Simulation summary

Calculations on HfNbO4 in #113 with r2SCAN meta-GGA yield a unit-cell parameter a of 4.810 Å, a unit cell dimension c of 6.305 Å, a volumetric mass density of 7.638 g/cc and a ⟨d_NN⟩ of 2.042 Å.
With HSE06 hybrid DFT, we obtain for SrMoS4 in I41/amd a unit-cell parameter a of 9.606 Å, a unit cell dimension c of 7.628 Å, a volumetric mass density of 2.942 g/cc, a ⟨d_NN⟩ of 2.319 Å, a min. Mo–1NN distance of 2.169 Å and a maximum first-shell Mo–neighbour separation r_max of 2.169 Å.
Calculations on La3Rh4Ge4 in #71 with r2SCAN meta-GGA yield a unit-cell parameter a of 4.192 Å, a b of 4.245 Å, a unit cell dimension c of 25.35 Å, a volumetric mass density of 8.237 g/cc, a ⟨d_NN⟩ of 2.672 Å and a min. Ge–1NN distance of 2.461 Å. Measurements on it find a = 4.175, b = 4.241, c = 25.234 Å (X-ray diffraction, on the paper's own axes) and a density of 8.32 g/cm³ (U3Ni4Si4 type).
Calculations on C14H18Ag2Cl4N2 in #12 (under biaxial strain of -3% in the (001) plane) with HSE06+D3 yield a unit-cell parameter a of 17.22 Å, a b of 6.598 Å, a unit cell dimension c of 8.252 Å, a volumetric mass density of 2.149 g/cc, a ⟨d_NN⟩ of 1.301 Å and a min. N–1NN distance of 1.344 Å.
With HSE06 hybrid DFT, we obtain for Be2Zn2STe3 in Pmm2 a unit-cell parameter a of 4.013 Å, a b of 4.041 Å, a unit cell dimension c of 11.45 Å, a volumetric mass density of 5.041 g/cc, a ⟨d_NN⟩ of 2.430 Å and a min. Te–1NN distance of 2.443 Å.
Calculations on TaMo2PtSe8 in #10 with r2SCAN+rVV10 yield a unit-cell parameter a of 5.991 Å, a b of 3.495 Å, a unit cell dimension c of 12.40 Å, a volumetric mass density of 7.669 g/cc, a ⟨d_NN⟩ of 2.553 Å and a ∠(a, c) of the conventional cell of 90.50 degrees.
With GGA-PBEsol, we obtain for Ta8Mo in #139 a unit-cell parameter a of 9.807 Å, a unit cell dimension c of 3.250 Å, a volumetric mass density of 16.40 g/cc and a ⟨d_NN⟩ of 2.796 Å.
With GGA-PBEsol, we obtain for LiH3NBr in #4 a unit-cell parameter a of 4.058 Å, a b of 5.737 Å, a unit cell dimension c of 6.960 Å, a volumetric mass density of 2.204 g/cc, a ⟨d_NN⟩ of 1.446 Å and a ∠(a, c) of the conventional cell of 105.0 degrees.
Calculations on Fe7Pt2Co5 in #123 (at 12 GPa) with GGA-PBEsol yield a unit-cell parameter a of 2.677 Å, a unit cell dimension c of 21.69 Å, a volumetric mass density of 11.49 g/cc, a ⟨d_NN⟩ of 2.410 Å, a min. Pt–1NN distance of 2.618 Å and a maximum first-shell Pt–neighbour separation r_max of 2.677 Å.
Calculations on C5H5Br5 in #14 (at 2 GPa) with r2SCAN+D3(BJ) yield a unit-cell parameter a of 10.18 Å, a b of 8.091 Å, a unit cell dimension c of 10.78 Å, a volumetric mass density of 3.534 g/cc, a ⟨d_NN⟩ of 1.375 Å and a min. C–1NN distance of 1.083 Å. Measurements on C5H5Br5 (P21/c) find a = 10.635, b = 8.46, c = 11.203 Å (single crystal, 150 K, single-crystal X-ray diffraction, on the paper's own axes).
Calculations on K2NiF4-type Ca2GeO4 (under biaxial strain of +1.5% in the (001) plane) with HSE06 hybrid DFT yield a unit-cell parameter a of 3.790 Å, a unit cell dimension c of 11.60 Å, a volumetric mass density of 4.320 g/cc, a ⟨d_NN⟩ of 1.986 Å, a min. Ge–1NN distance of 1.867 Å and a maximum first-shell Ge–neighbour separation r_max of 1.895 Å. Experiment gives unstrained Ca2GeO4 (K2NiF4 type, I4/mmm) a = 3.7, c = 11.88 Å (298 K, X-ray powder diffraction) and a density of 4.42 g/cm³ (298 K, X-ray density, X-ray powder diffraction).
With GGA-PBEsol, we obtain for Ti5VAg8 in #65 (under biaxial strain of +2.4% in the (001) plane) (remark: not the ground state) a unit-cell parameter a of 4.744 Å, a b of 21.78 Å, a unit cell dimension c of 4.563 Å, a volumetric mass density of 8.126 g/cc, a ⟨d_NN⟩ of 2.747 Å and a min. Ti–1NN distance of 2.731 Å.